Simulation summary

According to GLLB-SC, YAlO3 in Imma (+2% biaxial strain in the (001) plane, other dimensions held) (remark: doubtful) has a hole mass (harmonic mean over directions) of 1.325 m_e.
At the DFT (PBE) level, ordered Sn0.25Si0.25Ge0.5 in R3m shows a lattice constant a of 4.172 Å, a lattice constant c of 20.53 Å, a density of 4.701 g/cm³, a mean distance to the nearest neighbour of 2.489 Å, a shortest distance from Si to its first shell of neighbours of 2.414 Å and a longest distance from Si to its first shell of neighbours of 2.518 Å.
At the PET-OMat-S (machine-learned potential) level, Mo1 Nb1 Ru2 in P4mm shows a bulk modulus of 216 GPa.
At the PBE+U level, B2 C3 Gd4 in Pbam shows a volume of 18.2 Å³ per atom.
At the PET-OMat-S (machine-learned potential) level, Cr1 Hf1 N5 Ti3 in I4mm shows an elastic constant C44 of 102.6 GPa, a Poisson's ratio (Hill average) of 0.268, a longitudinal speed of sound in a polycrystal of 7.679 km/s, a transverse speed of sound in a polycrystal of 4.326 km/s and an elastic Debye temperature of 665.1 K.
At the DFT (PBEsol) level, a 2D sheet of Bi5 Sb1 Se1 Te8 (biaxial in-plane strain ε = -1%) shows a mean electron effective mass of 0.10 electron masses.
According to HSE06@PBE, GeSi5N8 in Pm (+2.4% biaxial strain in the (010) plane) has a calculated band gap of 5.29 eV.
At the hybrid DFT (HSE06) level, ordered In0.75Sc0.25N in P-43m (lattice parameters set to Y3ScN4 values) shows a calculated band gap of 1.44 eV.
According to PBE+D3(BJ), Al1 Cl4 Cu1 in P2/m (uniaxially strained by -2.4% along [100]) has a mean electron effective mass of 0.46 electron masses.
At the DFT (PBEsol) level, a 2D sheet of O1 Pb1 (lattice parameters set to SnO values) (remark: doubtful: it relaxed to a cell whose proportions differ from the given one's by over 8%) shows a calculated smallest direct gap of 2.563 eV.
In experiments on C (diamond, Fd-3m) at ambient pressure, the band gap is 5.3 eV (298 K). According to GW (G0W0 from PBEsol), hexagonal diamond (C) (under 2 GPa pressure) has a calculated band gap of 4.45 eV.
According to r²SCAN+D3(BJ), Cd1 Mg1 O4 Zn2 in Pm ([100]–[010] shear strain: +3%) has a mean electron effective mass of 0.22 electron masses.
According to MACE-MPA-0 (machine-learned potential), Ba2 O6 Pb1 Zr1 in P4/mmm has an elastic constant C44 of 60.07 GPa, a Poisson's ratio (Hill average) of 0.272, a longitudinal speed of sound in a polycrystal of 5.536 km/s, a transverse speed of sound in a polycrystal of 3.100 km/s and an elastic Debye temperature of 408.4 K.
At the r²SCAN+rVV10 level, B2 In1 N3 in C2/m shows a density of 4.759 g/cm³, a mean distance to the nearest neighbour of 1.552 Å, a lattice constant a of 15.18 Å, a lattice constant b of 2.689 Å, a lattice constant c of 6.743 Å and a β of the conventional cell of 115.2 °.
According to PBE+rVV10L, Li2 Nb1 O6 Os1 in R3 (-2.4% biaxial strain parallel to (0001)) has a calculated band gap of 0.00 eV.
At the DFT (r2SCAN) level, Hf2PtNiGe2 in P-4m2 shows a density of 11.77 g/cm³, a mean distance to the nearest neighbour of 2.555 Å, a lattice constant a of 4.206 Å, a lattice constant c of 6.032 Å and a mean distance from the Hf site to its 10 nearest neighbours of 2.828 Å.
According to DFT (PBEsol), SnGe2O6 in C222 has a volume of 18.3 Å³ per atom.
According to MACE-MPA-0 (machine-learned potential), Ge1 Hf3 O8 in Pm-3m has a volume of 10.5 Å³ per atom.
According to DFT (PBE), Ge2 Pb1 Se3 in P-3m1 (remark: doubtful: the gap is so narrow that the bands may be crossed or inverted) has a calculated smallest direct gap of 0.061 eV.
Experimentally, AlAs (cubic, F-43m) has a Debye temperature of 417 K (300 K). At the GFN1-xTB (tight binding) level, WZ AlAs shows a transverse speed of sound in a polycrystal of 2.651 km/s and an elastic Debye temperature of 316.9 K.
At the DFT (PBEsol) level, Li1 O4 V2 in Fd-3m shows a net magnetic moment of 0.38 μB per atom.
At the DFT (PBE) level, Ni6 Pb1 Y12 in Im-3 shows a net magnetic moment of 0.00 μB per atom.
As measured, unstrained SrC2 (I4/mmm) has a highest zone-centre phonon of 1852 cm⁻¹ (Raman). At the DFT (PBE) level, tetragonal SrC2 in I4/mmm (-3% uniaxial strain along [110]) (remark: without LO-TO splitting) shows a highest zone-center phonon frequency of 1860 cm⁻¹.
According to DFT (PBE), Al8 Au4 Y1 in I4/mmm has a formation energy of -0.34 eV per atom.